First-principles data

Cu3P2Sr (C2/m) by DFT (r2SCAN) -> volume per atom 16 Å³ per atom
Ba4LuO12Pt3 (C2/m) by DFT (r2SCAN) -> volume per atom 15 Å³ per atom
Rh6UZr (P4/mmm) by DFT (r2SCAN) -> volume per atom 15 Å³ per atom
CoGe2 (I4/mcm) by DFT (r2SCAN) -> volume per atom 14 Å³ per atom
AsBi3I4Sr8 (R-3m) by r2SCAN+rVV10 -> volume per atom 39 Å³ per atom
Bi2ClInO4 (P4/mmm) by DFT (r2SCAN) -> volume per atom 16 Å³ per atom
NbPPd (Pnma) by DFT (r2SCAN) -> volume per atom 15 Å³ per atom
CdNpO6V (C2/c) by DFT (r2SCAN) -> volume per atom 14 Å³ per atom
Rh2ScY (P4/mmm) by DFT (r2SCAN) -> volume per atom 18 Å³ per atom
Al2Cs3F9 (P63/mmc) by DFT (r2SCAN) -> volume per atom 18 Å³ per atom; vs expt.: volume = 17.80 Å³/atom (295 K, diffraction)
Cl6HgNpPb (P-31c) by r2SCAN+rVV10 -> volume per atom 35 Å³ per atom
BaO9Te4 (C2/c) by DFT (r2SCAN) -> volume per atom 17 Å³ per atom; vs expt.: volume = 16.88 Å³/atom (293 K, diffraction)
AlCuGe2Sr (I-4m2) by DFT (r2SCAN) -> volume per atom 20 Å³ per atom
C6H14F4N2O2Zr (P-1) by r2SCAN+rVV10 -> volume per atom 9 Å³ per atom
Cl2F4NpRb2 (C2/m) by r2SCAN+rVV10 -> volume per atom 25 Å³ per atom
MoCrRh2 (I4/mmm) by DFT (r2SCAN) -> volume per atom 14 Å³ per atom
Cu(HSeO3)2 (copper(II) hydrogen selenite) (P21/c) by r2SCAN+U -> volume per atom 13 Å³ per atom
Cu2C3N3H5I2 (P-1) by r2SCAN+rVV10 -> volume per atom 14 Å³ per atom; vs expt.: volume = 15.11 Å³/atom (293 K, diffraction)
TiCu4ZnIn2 (P4/mmm) by DFT (r2SCAN) -> volume per atom 15 Å³ per atom
CrFeS3Tl (P21/m) by DFT (r2SCAN) -> volume per atom 21 Å³ per atom
KC2O2N7 (P21/c) by DFT (r2SCAN) -> volume per atom 14 Å³ per atom
Al3Ga6Mg (P21/m) by DFT (r2SCAN) -> volume per atom 17 Å³ per atom
YSeF (yttrium fluoroselenide) (P4/nmm) by DFT (r2SCAN) -> volume per atom 18 Å³ per atom; vs expt.: YSeF (Pnma): volume = 21.28 Å³/atom (diffraction)
MnW7 (R-3m) by DFT (r2SCAN) -> volume per atom 16 Å³ per atom
MnO5Sr2Ti (Ima2) by r2SCAN+U -> volume per atom 14 Å³ per atom
NbRh3Ti2 (P4/mmm) by DFT (r2SCAN) -> volume per atom 15 Å³ per atom
Pd3Pt12Zn (P4/mmm) by DFT (r2SCAN) -> volume per atom 15 Å³ per atom
Fe2V4O13 (iron tetrapolyvanadate) (P21/c) by r2SCAN+U -> volume per atom 15 Å³ per atom; vs expt.: volume = 14.63 Å³/atom (153 K, diffraction)
Au6ScY2 (C2/m) by DFT (r2SCAN) -> volume per atom 20 Å³ per atom
MgCu9In2 (R-3m) by DFT (r2SCAN) -> volume per atom 14 Å³ per atom
Sr2Au2In3 (C2/m) by DFT (r2SCAN) -> volume per atom 26 Å³ per atom
C9H20N2O4 (P21) by r2SCAN+rVV10 -> volume per atom 8 Å³ per atom